Formula & Symmetry & Case & Functional & Remark & Result & observed \\
\hline
La$_{2}$FeAlO$_{6}$ & I4/m, #87 & (001) biaxial strain, ε = +1.5% & HSE06 & not the ground state; without LO-TO splitting & highest optical phonon frequency at Γ 743 cm⁻¹ & - \\
ordered Ga$_{0.25}$Al$_{0.75}$As$_{0.75}$Sb$_{0.25}$ & P3m1, #156 & (0001) biaxial strain, ε = +1.2% & PBEsol & - & ΔE vs. the undeformed cell 3.094 meV atom⁻¹; mean in-plane stress (negative in compression) 1.668 GPa & - \\
ordered AgCl$_{0.75}$Br$_{0.25}$ & I$\bar{4}$2m, #121 & - & PBEsol & - & lowest optical phonon frequency at Γ (imaginary shown as negative) 15.78 cm⁻¹ & - \\
Y$_{2}$AgAuS$_{4}$ & Pm, #6 & - & HSE06 & - & conduction-band effective mass 0.34 m₀ & - \\
ordered Zr$_{0.5}$Ti$_{0.5}$SeTe & P3m1, #156 & - & vdW-DF2 & - & average volume per atom 30.1 Å³/atom & - \\
orthorhombic Ag$_{3}$Sn & - & -0.75% strain applied along the [010] axis & PBEsol & without LO-TO splitting & highest optical phonon frequency at Γ 162 cm⁻¹ & - \\
h-BN & P63/mmc & +1% uniaxial strain along [11-20], other dimensions held & GFN1-xTB (tight binding) & without LO-TO splitting & highest optical phonon frequency at Γ 1232 cm⁻¹ & unstrained BN (hexagonal, P63/mmc): highest zone-centre phonon = 1370 cm⁻¹ (Lorentz oscillator parameters from literature infrared data) \\
Ga2SiTe & I-42d & - & GLLB-SC & - & directionally averaged hole effective mass (harmonic mean) 0.178 m₀ & - \\
Pb$_{3}$ZnS$_{3}$Se & P3m1, #156 & - & HSE06 & - & theoretical min. direct gap 2.144 eV & - \\
TiAg$_{2}$In & P4mm, #99 & - & PBEsol & - & Debye temperature from elastic wave velocities 263.2 K & - \\
Cu3NbSe2Te2 & Cmm2 & - & PBEsol & - & average volume per atom 23.5 Å³/atom & - \\
ordered Ga$_{2}$Si$_{0.5}$Ge$_{0.5}$S & I$\bar{4}$, #82 & - & MACE-MPA-0 (machine-learned potential) & - & formation energy from the elements -0.27 eV atom⁻¹ & - \\
PbCd$_{3}$Se$_{3}$S & Cm, #8 & - & HSE06 & doubtful: it includes the strain energy of another functional's geometry & mixing enthalpy with respect to I$\bar{4}$2m PbCd$_{3}$Se$_{4}$ and I$\bar{4}$2m PbCd$_{3}$S$_{4}$ 0.396 meV atom⁻¹ & - \\
HfSnO$_{4}$ & C2/c, #15 & (100) biaxial strain, ε = +1.5% & optB88-vdW & - & theoretical E$_{gap}$ 3.04 eV & - \\
La$_{5}$YAu$_{4}$Zn$_{2}$ & I4mm, #107 & - & MACE-MPA-0 (machine-learned potential) & - & B$_{0}$ 58 GPa & - \\
Rb$_{2}$PdH$_{6}$ & Fm$\bar{3}$m, #225 & - & r2SCAN & - & average volume per atom 17.2 Å³/atom & - \\
WPt & Amm2 & - & LDA & - & average DOS within approximately ±0.2 eV of the Fermi level 0.581 states/eV per atom & - \\
YAu$_{2}$Si$_{2}$ & I4/mmm, #139 & - & LDA & - & lowest optical phonon frequency at Γ (imaginary shown as negative) 55.62 cm⁻¹ & - \\
TiRh$_{3}$ & Pm$\bar{3}$m, #221 & +1.5% strain applied along the [111] axis & PBEsol & - & average DOS within approximately ±0.2 eV of the Fermi level 0.921 states/eV per atom; Fermi-surface average of v$_{F}$ 4.049 10⁵ m/s; ΔE vs. the undeformed cell 4.343 meV atom⁻¹; uniaxial stress (+ tensile, − compressive) 6.626 GPa & - \\
CaZnW2O8 & I-4 & - & HISS & doubtful: the cell and its end members may not have kept one structure & mixing enthalpy with respect to I41/a CaWO$_{4}$ and I41/a ZnWO$_{4}$ 35.65 meV atom⁻¹ & - \\
tetragonal NaAcPb2S4 & #139 & - & optB88-vdW & - & formation energy from the elements -1.40 eV atom⁻¹ & - \\
FrLuO2 & P63/mmc & - & HSE06 & - & Debye temperature from elastic wave velocities 271.7 K & - \\
MgHfNi$_{4}$ & F$\bar{4}$3m, #216 & - & rMS-RPBEl & - & average DOS within approximately ±0.2 eV of the Fermi level 0.708 states/eV per atom & - \\
ordered HfGa$_{0.5}$Al$_{1.5}$ & R$\bar{3}$m, #166 & - & WC & - & formation energy from the elements -0.46 eV atom⁻¹ & - \\